Formula	Symmetry	Functional	Result	experimental value
ytterbium rhodium hydride Yb3Rh2H12	P-3m1	DFT (r2SCAN)	average Bader charge of Yb 1.59 e; average Bader charge of Rh -0.02 e; average Bader charge of H -0.39 e	-
intermetallic Y5Ga3	C2/m	DFT (r2SCAN)	calculated electronic band gap 0.00 eV	-
InSiTe	R-3m	r2SCAN+rVV10	Vzz(Te) -1.07 ×10²¹ V/m²; quadrupole asymmetry parameter for tellurium 0.00	-
scandium copper germanide ScCu2Ge2	I4/mmm	DFT (r2SCAN)	CIELAB lightness L* 78; CIELAB a* (+ red, − green) 0.00; b* coordinate in CIELAB colour space 6; C* (CIELAB color) 6	-
intermetallic YPb2	Cmcm	DFT (r2SCAN)	average Bader volume of Y 18.3 Å3; average Bader volume of Pb 33.7 Å3	-
gold tin antimonide Au4SnSb	C2/m	DFT (r2SCAN)	unscreened intraband plasma energy 7.82 eV; lowest principal unscreened plasma frequency 7.16 eV; first (lowest) plasmon energy 10.22 eV; −Re(ε)/Im(ε) at a wavelength of 633 nm 1.2; percentage of solar radiation absorbed by an opaque slab 19 %; daylight transmission at 10 nm thickness 20 %	-
cubic NaTaO3	Pm-3m	DFT (r2SCAN)	hull distance 24 meV atom⁻¹; E_coh per atom 6.39 eV/atom; density ρ 6.82 g/cm^3; ΔHf (incl. SOC) -2.872 eV/atom	NaTaO3 (Pnma): density = 7.127 g/cm³ (single crystal); NaTaO3 (orthorhombic perovskite, Pnma): formation enthalpy = -1378 kJ/mol (powder, 298 K, oxide melt solution calorimetry with thermochemical cycle)
CaSbO3	R3	DFT (r2SCAN)	electron effective mass in the ab plane 1.0 mₑ; electron mass parallel to the c-axis 1.1 mₑ	-
C16H16CaO5S	Cmc2_1	r2SCAN+rVV10	Vzz(Ca) -1.44 ×10²¹ V/m²; quadrupole asymmetry parameter for calcium 0.79; modulus of the calcium nuclear quadrupole coupling e²Qq/h 1.42 MHz; maximum calcium nuclear quadrupole resonance (NQR) frequency 0.285 MHz; Vzz(S) -20.4 ×10²¹ V/m²; quadrupole asymmetry parameter for sulfur 0.42	-
intermetallic Ba4SrIn2	R-3m	DFT (r2SCAN)	Fermi-level density of states 0.94 per eV per atom	-
intermetallic Hf2NbMo3	R-3m	DFT (r2SCAN)	calculated band gap with SOC 0.00 eV	-
ReAlSi	P4/nmm	r2SCAN shifted to the HSE06 gap with spin–orbit coupling	calculated absorption onset relative to the band gap 0.49 eV; optical absorption edge at 10 μm⁻¹ (direct transitions only) 2.45 eV; 589 nm absorption coefficient due to k-conserving transitions 7.3 per μm; photovoltaic efficiency limit of a 0.5 μm film from direct optical transitions 18.7 %	-